At the PBE level, trigonal YGaN2 in P3m1, No. 156 (remark: doubtful) shows an average ε∞ of 7.528 and a n∞ (orientational average) of 2.744.
When unstrained NaSbTe2 (alloy, Fm-3m) is measured, the band gap is 0.47 eV. At the LDA level, rhombohedral NaSbTe2 in R-3m, No. 166 (+2.4% strain applied along the [0001] axis) shows a calculated band gap Eg of 0.7 eV.
Measurements on Mg2Ge (Fm-3m) find a Debye temperature of 492 K (from elastic constants measured by sound velocities at 80-300 K). At the PBE+D3 level, antifluorite dimagnesium germanide shows an aggregate compressional wave velocity VP of 5.955 km s⁻¹, a polycrystalline shear wave velocity of 3.758 km s⁻¹ and an elastic-constant Debye temperature TD of 444.6 K.
According to PW91, hexagonal Sc2TaAsN4 in P-6m2, No. 187 has a DOS within ~0.2 eV of EF of 0.076 states/eV per atom.
At the rev-vdW-DF2 level, orthorhombic ZrSi3C4 in Pmm2, No. 25 shows a volumetric mass density of 3.398 g/cm3, an avg. NN distance rNN of 1.755 angstrom, a lattice parameter a of 3.239 angstrom, a unit-cell parameter b of 5.672 angstrom, a cell parameter along the c axis of 5.947 angstrom and an average nearest-neighbor distance at the 3-coordinate Zr site of 2.068 angstrom.
At the PBE level, Sc3Ga2N5 in I4/mmm (-1.2% biaxial strain in the (001) plane) shows a calculated band gap Eg of 0.5 eV.
According to r²SCAN, orthorhombic Cu5NiSn2 in Amm2, No. 38 ((010) plane strained biaxially by -3%, remaining dimensions unchanged) has a DOS within ~0.2 eV of EF of 0.364 states/eV per atom and an average in-plane stress (tensile positive) of -10.62 GPa.
At the HSE03 level, cubic FeZn in Pm-3m, No. 221 shows a largest local magnetic moment (spin contribution) of 3.036 Bohr magnetons.
According to r²SCAN, monoclinic Co4TaZrSi4 in C2/m, No. 12 has a DOS within ~0.2 eV of EF of 0.427 states/eV per atom.
According to PBEsol, rhombohedral Hf3SiO8 in R-3, No. 148 has a volumetric mass density of 9.389 g/cm3, an avg. NN distance rNN of 1.895 angstrom, a lattice parameter a of 6.884 angstrom, a cell parameter along the c axis of 8.941 angstrom and an average nearest-neighbor distance at the 6-coordinate Hf site of 2.116 angstrom.
Experimentally, CdS (F-43m) has a highest zone-centre phonon of 246 cm⁻¹ (film, 4.1 nm, 100 K, in situ resonant Raman). At the PBE level, hexagonal cadmium monosulfide (CdS) in P6_3mc, No. 186 (cell parameters taken from CdSe) (remark: without LO-TO splitting) shows a highest phonon wavenumber at q = 0 (without LO–TO splitting) of 232 cm-1.
At the EAM (force field) level, monoclinic Co2Pt2PdNi in C2/m, No. 12 (+0.5% isotropic strain within the (001) plane) shows an average volume per atom of 13 Å³ per atom.